DFT results

| compound | space group | case | method | remark | result | measured |
|---|---|---|---|---|---|---|
| AgPbSn | Fmmm | - | r²SCAN+rVV10 | - | density of states N(E) averaged over approximately EF ± 0.2 eV 0.383 states/eV per atom | - |
| Y3AlP4 | #221 | - | DFT (PBEsol) | without LO-TO splitting | highest phonon wavenumber at q = 0 (without LO–TO splitting) 314 cm⁻¹ | - |
| trigonal K3NaSe2O8 | - | -1.5% axial strain in the [1-100] direction | DFT (r2SCAN) | - | unit-cell edge length a 5.782 angstrom; c 7.490 angstrom; D_calc 3.231 g/cc; mean NN distance 1.911 angstrom; shortest Na nearest-neighbour distance 2.320 angstrom; longest Na–X distance (X = first-shell neighbor) 2.360 angstrom | unstrained K3NaSe2O8 (P-3m1): a = 5.906, c = 7.552 Å (diffraction) |
| GeSi5 | #44 | - | DFT (LDA) | without LO-TO splitting | highest phonon wavenumber at q = 0 (without LO–TO splitting) 511 cm⁻¹ | - |
| HfZrO4 | #59 | (001) biaxial strain, ε = -1.6% | DFT (PBE) | - | conduction-band effective mass 1.05 m_e | - |
| Sr2TiMnTe6 | #164 | - | RPBE | - | net spin moment 0.32 μB per atom | - |
| RbSr2AsBr2 | #187 | - | GW (G0W0 from PBE) | - | theoretical smallest valence-to-conduction band gap at the same k-point 1.165 eV | - |
| BeMg2O3 | #44 | - | MACE-MPA-0 (machine-learned potential) | - | lowest optical-branch frequency at the BZ center (negative for an imaginary mode) 213.6 cm⁻¹ | - |
| PtBi4 | #125 | +5.4% shear, axes [110] and [001] | DFT (r2SCAN) | doubtful | D(EF) 0.438 states/eV per atom | - |
| Al2PAs | R3m | - | DFT (PBE) | - | harmonic mean of the directional hole effective masses 0.277 m_e; arithmetic mean of the Voigt and Reuss shear moduli 43.32 GPa; isotropic Young's modulus in the Voigt–Reuss–Hill (VRH) scheme 108.9 GPa; elastic tensor component C11 140.4 GPa; elastic tensor component C12 46.06 GPa | - |
| MgZnRh4O8 | F-43m | - | DFT (PBEsol) | - | conduction-band effective mass 0.53 m_e | - |
| LiMnO2 | P-1 | -1.5% biaxial strain in the (001) plane | DFT (r2SCAN) | - | net spin moment 0.00 μB per atom | - |